First-principles data

Ag4KCsCl4IBr [Pm, #6], O_i^0 defect, 24-atom cell / HSE03 / computed max. energy gap near E_F: 2.611 eV / computed HOMO-LUMO energy gap ΔE_HL: 2.611 eV
W4S3Se3Te2 [P3m1] / rev-vdW-DF2 / computed max. energy gap near E_F: 0.473 eV / computed HOMO-LUMO energy gap ΔE_HL: 0.473 eV
ZrHfO4 [Pc, #7], Zr_Hf^0 defect, 24-atom cell / HSE06@PBE / computed max. energy gap near E_F: 5.658 eV / computed HOMO-LUMO energy gap ΔE_HL: 5.658 eV
W5S4Se2Te4 [Cm, #8] / DFT-HSE06 / computed max. energy gap near E_F: 1.380 eV / computed HOMO-LUMO energy gap ΔE_HL: 1.380 eV
Si2GeN4 [P21/m, #11], V_N^0 defect (site 2 of 4), 28-atom cell / DFT-HSE06 / computed max. energy gap near E_F: 2.114 eV / computed HOMO-LUMO energy gap ΔE_HL: 0.000 eV
Ti2PbSrO6 [Pmm2, #25], Sn_Ti defect, 1 in 8 / PBEsol0 / computed max. energy gap near E_F: 4.289 eV / computed HOMO-LUMO energy gap ΔE_HL: 4.289 eV [observed: Pb0.5Sr0.5TiO3 (alloy): optical gap = 3.55 eV (film)]
Sn3GeSi2N8 [Pm], Ga substituting for Sn (site 3 of 3), 1 in 6 / DFT-PBEsol / computed max. energy gap near E_F: 1.508 eV / computed HOMO-LUMO energy gap ΔE_HL: 0.000 eV
ZrGe3Si2N8 [Imm2, #44], Sn_Ge defect (6-fold site), 1 in 6 / DFT-PBE / computed max. energy gap near E_F: 1.516 eV / computed HOMO-LUMO energy gap ΔE_HL: 1.516 eV
W2S3Te [P3m1], As substituting for S (site 3 of 3), 1 in 12 / DFT (LDA) / computed max. energy gap near E_F: 0.309 eV / computed HOMO-LUMO energy gap ΔE_HL: 0.000 eV
Zn5CdO6 [R3, #146], V_Zn^0 defect (site 1 of 3), 24-atom cell / DFT-PBE (remark: doubtful: the moment doesn't fit the electron count, so bands are partly filled on this k-mesh) / computed max. energy gap near E_F: 0.776 eV / computed HOMO-LUMO energy gap ΔE_HL: 0.000 eV
SiC [P3m1], Al substituting for Si (site 2 of 5), 1 in 20 / DFT-PBE / computed max. energy gap near E_F: 1.553 eV / computed HOMO-LUMO energy gap ΔE_HL: 0.000 eV [observed: undoped SiC (6H, P63mc): band gap = 3.0 eV (UV-Vis-NIR transmission)]
ZrHf3O8 [P-42m, #111], V_Hf^0 defect (site 2 of 2), 24-atom cell / DFT-PBE / computed max. energy gap near E_F: 3.175 eV / computed HOMO-LUMO energy gap ΔE_HL: 0.245 eV
GeSi5N8 [Pm, #6], O_i^0 defect, 28-atom cell / HSE06@PBE / computed max. energy gap near E_F: 5.405 eV / computed HOMO-LUMO energy gap ΔE_HL: 5.405 eV
TiSn3S6Se2 [Cm], neutral S-on-Sn antisite (next to 5 S and 1 Se), 24-atom cell / DFT-PBE / computed max. energy gap near E_F: 0.308 eV / computed HOMO-LUMO energy gap ΔE_HL: 0.308 eV
CuKH3 [I4/mcm, #140], V_Cu^0 defect, 30-atom cell / DFT-r2SCAN / computed max. energy gap near E_F: 1.104 eV / computed HOMO-LUMO energy gap ΔE_HL: 0.000 eV
Al5GaAs6 [Pmm2, #25], P_As defect (site 1 of 4), 1 in 12 / HSE06@PBE / computed max. energy gap near E_F: 2.087 eV / computed HOMO-LUMO energy gap ΔE_HL: 2.087 eV
Bi5SbSeTe8, sheet / HSEsol / computed max. energy gap near E_F: 1.242 eV / computed HOMO-LUMO energy gap ΔE_HL: 1.242 eV
Al2GaSb3 [P3m1, #156], V_Ga^0 defect (site 2 of 2), 36-atom cell / DFT-r2SCAN / computed max. energy gap near E_F: 0.329 eV / computed HOMO-LUMO energy gap ΔE_HL: 0.000 eV
TeO2 [P43212, #96] / DFT-HSE06 / computed max. energy gap near E_F: 3.967 eV / computed HOMO-LUMO energy gap ΔE_HL: 3.967 eV [observed: optical gap = 3.75 eV (α)]
SbSI [Pnma, #62] / DFT (LDA) / computed max. energy gap near E_F: 1.448 eV / computed HOMO-LUMO energy gap ΔE_HL: 1.448 eV [observed: optical gap = 1.95 eV (paraelectric, 300 K, optical absorption edge)]
ZnSiN2 [P3m1, #156], under -0.75% of biaxial strain in the (0001) plane (on the ordered crystal's own axes) / HSE06@PBE / computed max. energy gap near E_F: 2.300 eV / computed HOMO-LUMO energy gap ΔE_HL: 2.300 eV
InAl3Sb4 [P-43m, #215], P_Sb defect, 1 in 16 / DFT-PBEsol / computed max. energy gap near E_F: 0.814 eV / computed HOMO-LUMO energy gap ΔE_HL: 0.814 eV
wurtzite MgTe, Br_Te defect, under -0.5% of biaxial strain in the (0001) plane, 1 in 18 / PBE+D3 / computed max. energy gap near E_F: 2.210 eV / computed HOMO-LUMO energy gap ΔE_HL: 0.000 eV [observed: undoped MgTe (β, wurtzite, P63mc): band gap = 3.49 eV (direct)]
Cd2ZnSeTe2 [Imm2], Cu substituting for Zn, 1 in 5 / r2SCAN0 / computed max. energy gap near E_F: 1.438 eV / computed HOMO-LUMO energy gap ΔE_HL: 0.814 eV / net spin magnetisation per cell: 1 Bohr magnetons / highest spin magnetic moment among all atomic sites: 0.095 Bohr magnetons
TiZrPb2O6 [Amm2, #38], N_O defect (next to 2 Zr), 8.33% N / DFT-PBEsol / computed max. energy gap near E_F: 1.724 eV / computed HOMO-LUMO energy gap ΔE_HL: 0.000 eV
AlLaO3 [Imma, #74], V_O^0 defect (site 1 of 2), 40-atom cell / DFT-PBE / computed max. energy gap near E_F: 2.201 eV / computed HOMO-LUMO energy gap ΔE_HL: 1.359 eV [observed: undoped AlLaO3 (amorphous): band gap = 5.6 eV]
tetragonal TiPbO3, Ag_Pb defect, 16.7% Ag / DFT (LDA) / computed max. energy gap near E_F: 2.023 eV / computed HOMO-LUMO energy gap ΔE_HL: 0.000 eV
FeNbO4 [F222], Mn substituting for Fe, 1 in 8 / DFT-r2SCAN / computed max. energy gap near E_F: 0.764 eV / computed HOMO-LUMO energy gap ΔE_HL: 0.764 eV [observed: undoped FeNbO4 (phase not stated): optical gap = 2.05 eV (indirect, photoelectrolysis quantum efficiency)]
PbMgSSe [Cm, #8], under -1.6% of biaxial strain in the (11-20) plane / WC / computed max. energy gap near E_F: 0.654 eV / computed HOMO-LUMO energy gap ΔE_HL: 0.654 eV
InP [I-4m2, #119], under -1.5% of biaxial strain in the (001) plane / LAK / computed max. energy gap near E_F: 1.477 eV / computed HOMO-LUMO energy gap ΔE_HL: 1.477 eV [observed: unstrained InP (sphalerite, F-43m): band gap = 1.35 eV (at Γ)]
wurtzite BeO [P63mc], neutral O interstitial, 36-atom cell / DFT (LDA) / computed max. energy gap near E_F: 5.789 eV / computed HOMO-LUMO energy gap ΔE_HL: 5.789 eV [observed: undoped BeO (P63mc): band gap = 10.6 eV]
Al2TaNbN4O2 [P1], C substituting for N (site 2 of 4), 25% C / PW91 / computed max. energy gap near E_F: 1.300 eV